DFT results

PBE gives the neutral Ta vacancy in ordered Ta0.4Nb0.6N in P-6m2 (relative to the pure elements, supercell of 40 atoms) (remark: doubtful: it includes the strain energy of another functional's geometry) an energy of formation of 3.3 eV.
Measurements on InSe (phase not stated) find a band gap of 1.3 eV (300 K). LDA gives rock-salt indium monoselenide a calculated VBM–CBM gap of 0.0 eV.
PBE0@PBE gives BiSbSTe2 in R3m a calculated minimum direct energy gap of 0.517 eV.
PBE gives titanium orthosilicate(010) surface in Cmmm (slab thickness = 9.5 Å) a specific surface energy of 1.1 J m-2.
PET-OMat-S (machine-learned potential) predicts that a Nb dopant on a Ta site in C15 TaCo2 (1 in every 8 substituted) has a substitution energy of 0.2 eV.
rSCAN predicts that Cs2CdSeSO6 in R3m (remark: doubtful: it includes the strain energy of another functional's geometry) has a heat of formation of -1.5 eV/atom.
PBEsol gives Fe3Ni2(010) surface in Fmmm (slab thickness = 5.6 Å) a net magnetization of 1.9 μB per atom.
As measured, the (110) surface of GaP (F-43m) has an ionisation energy of 6.01 eV ((110) face). PBE gives 3C-gallium phosphide(110) surface (slab thickness = 5.8 Å) an ionization potential of 5.4 eV.
PBE gives MgCdZn2O4(11-20) surface in P3m1 (slab thickness = 6.7 Å) an ionization potential of 5.9 eV.
PBE predicts that a sheet of Al5In3Ga4Te2Se10 (remark: doubtful) has an electron affinity (EA) of 3.9 eV.
r2SCAN+D3(BJ) predicts that BaSrHfTiO6 in Pmm2 has a heat of formation of -3.6 eV/atom.
SCAN gives β-lithium sulfate(001) surface in P21/c (slab thickness = 7.9 Å) an electron affinity (EA) of 0.8 eV.